First-principles data

formula, space group, case, theory, remark, result, lab value
CsRbCa2AsSb, P4mm, -, DFT-LDA, -, average volume per atom 36.3 A^3/atom, -
WNbCSn, P-6m2, -, DFT (PBEsol), -, formation energy from the elements -0.19 eV per atom, -
CsNdO₂, "R3̄m, rhombohedral", at 8 GPa, vdW-DF2, doubtful: the cell isn't fully relaxed; without LO-TO splitting, highest phonon wavenumber at q = 0 (without LO–TO splitting) 449 1/cm, -
CsK₂P, "Fm3̄m, cubic", -, AFQMC, -, cohesive energy per atom 1.774 eV per atom, -
BaCdO₂, "R3̄m, rhombohedral", -, DFT (PBEsol), -, formation energy from the elements -1.75 eV per atom, -
SrTiIr, "P4/nmm, tetragonal", -, SCAN, -, average volume per atom 24.6 A^3/atom, -
LaTi₂Ga₂, "I4/mmm, tetragonal", on the lattice of LaSc2Ga2, PBEsol+DMFT, -, largest persistent d-electron local moment in the paramagnet 0.661 μ_B; highest instantaneous on-site magnetic moment of the d electrons 1.748 μ_B; quasiparticle mass renormalization 1.544, -
rhombohedral barium titanate, "R3m, rhombohedral", "+2.4% biaxial strain in the (0001) plane, other dimensions held", PBEsol+U, doubtful, elastic strain energy 17.07 meV per atom; average in-plane stress (tensile positive) 8.619 GPa, -
TaNi2Sn, Fm-3m, -, PET-OMat-S (machine-learned potential), -, average volume per atom 14.8 A^3/atom, -
Sc₆N₃SO₂, "C2/m, monoclinic", -, DFT-LDA, -, "near-Fermi-level density of states (DOS, window half-width ≈ 0.4 eV) 0.291 states/eV per atom", -
Pb₃Cd₂S₂Se₃, "R3m, rhombohedral", -, hybrid DFT (HSE06), -, average volume per atom 25.6 A^3/atom, -
CaPbWO₆, "P312, trigonal", on the lattice of SrPbWO6, hybrid DFT (HSE06), -, calculated band gap 2.81 eV, -
TiAg₂, "P4/nmm, tetragonal", -, SevenNet-l3i5 (machine-learned potential), -, second-order elastic constant C44 43.25 GPa; Poisson's ratio (Voigt–Reuss–Hill average) 0.369; v_L (polycrystal) 4.167 km/s; transverse acoustic velocity v_T in polycrystalline form 1.896 km/s; Debye temperature Θ_D from the average sound velocity 242.9 K, -
Hg₄Br₃Cl₃I₂, "Fmm2, orthorhombic", -, HSE06+D3(BJ), doubtful: the cell and its end members may not have kept one structure, formation energy referenced to the Pmm2 phases of Hg₂Br₃I and Hg₂Cl₃I 3.087 meV per atom, -
GaAl₄P₃As₂, "R3m, rhombohedral", -, MACE-MPA-0 (machine-learned potential), -, bulk modulus B_0 87 GPa, -
Na₃TeO₄Cl, "P4̄3m, cubic", -, DFT (r2SCAN), -, formation energy from the elements -1.59 eV per atom, -
infinite-layer SrCuO₂, "P4/mmm, tetragonal", -, BLYP, without LO-TO splitting, highest phonon wavenumber at q = 0 (without LO–TO splitting) 456 1/cm, "SrCuO2 (Cmcm): highest zone-centre phonon = 580 cm⁻¹ (single crystal, polarized far-infrared reflectivity fit)"
SrScCuTe₃, "P2₁/m, monoclinic", -, hybrid DFT (HSE06), -, calculated lowest direct bandgap 0.902 eV, -
CuCrO₂ (cuprous chromite), "Cmcm, orthorhombic", -, DFT-LDA, -, max. atomic spin moment m_s 2.842 μ_B, "CuCrO2 (R-3m): ordered moment = 2.8 μB (for Cr, give or take 0.2, the largest moment of an elliptical helix, at 5 K, by neutron diffraction, on a single crystal)"
RhCu₂Al, "P4mm, tetragonal", -, DFT (r2SCAN), -, "near-Fermi-level density of states (DOS, window half-width ≈ 0.2 eV) 0.368 states/eV per atom; mean carrier speed at the Fermi energy 5.137 10⁵ m/s; free-carrier plasma energy averaged over all directions 5.123 eV; in-plane Drude plasma frequency 5.622 eV; ħω_p,c 3.939 eV; orientation-averaged ρλ product 12.77 10⁻¹⁶ Ω m²", -
GaAl3P2NAs, Pm, -, hybrid DFT (HSE06), -, calculated band gap 0.32 eV, -
CaRu₂Ge₂, "I4/mmm, tetragonal", -, optB88-vdW, without LO-TO splitting, highest phonon wavenumber at q = 0 (without LO–TO splitting) 269 1/cm, -
Nb₂Rh, "I4/mcm, tetragonal", -, PET-OMat-S (machine-learned potential), -, second-order elastic constant C44 34.69 GPa; Poisson's ratio (Voigt–Reuss–Hill average) 0.410; v_L (polycrystal) 5.140 km/s; transverse acoustic velocity v_T in polycrystalline form 2.009 km/s; Debye temperature Θ_D from the average sound velocity 261.6 K, -
Pb₃Ge₅, "Amm2, orthorhombic", on the lattice of Sn3Ge5, DFT (r2SCAN), -, calculated band gap 0.00 eV, -
Hf₃ZrN₄, "Pmmm, orthorhombic", -, MACE-MPA-0 (machine-learned potential), -, lowest zone-center optical phonon frequency (negative if imaginary) 88.27 1/cm, -
CsCl-type RhMg, -, -, SCAN, "doubtful: the average over energy may be far from the value at the Fermi level itself, and can even change the other way", "near-Fermi-level density of states (DOS, window half-width ≈ 0.2 eV) 0.516 states/eV per atom", -
CdY₄Zn₂Al, "R3̄m, rhombohedral", -, PET-OMAD-S (machine-learned potential), without LO-TO splitting, highest phonon wavenumber at q = 0 (without LO–TO splitting) 252 1/cm, -
c-indium oxide, -, -, DD-RSH-CAM, -, calculated lowest direct bandgap 3.728 eV, optical gap = 3.7 eV
InGaPSb, "Pmn2₁, orthorhombic", on the lattice of InGaAsSb, hybrid DFT (HSE06), -, calculated band gap 0.00 eV, -
KAu₂SbSe₄, "I4̄2m, tetragonal", -, BEEF-vdW, doubtful: it relaxed to a cell whose proportions differ from the given one's by over 8%, "near-Fermi-level density of states (DOS, window half-width ≈ 0.2 eV) 0.271 states/eV per atom", -
Cd₃Zn₃S₂Se₄, "P3m1, trigonal", +1.6% uniaxial strain along [1-100], Stillinger-Weber (force field), -, elastic strain energy 1.774 meV per atom; longitudinal stress in uniaxial tension (+) or compression (−) 1.492 GPa, -
In₆NP₂As₃, "P3m1, trigonal", -1% biaxial strain in the (0001) plane, N12, -, elastic strain energy 2.258 meV per atom; average in-plane stress (tensile positive) -1.356 GPa, -